[r2SCAN meta-GGA] NiAs-type TiTe [P63/mmc]: V/N = 21.3 Å^3/atom; vs experiment: volume = 20.34 Å³/atom (diffraction)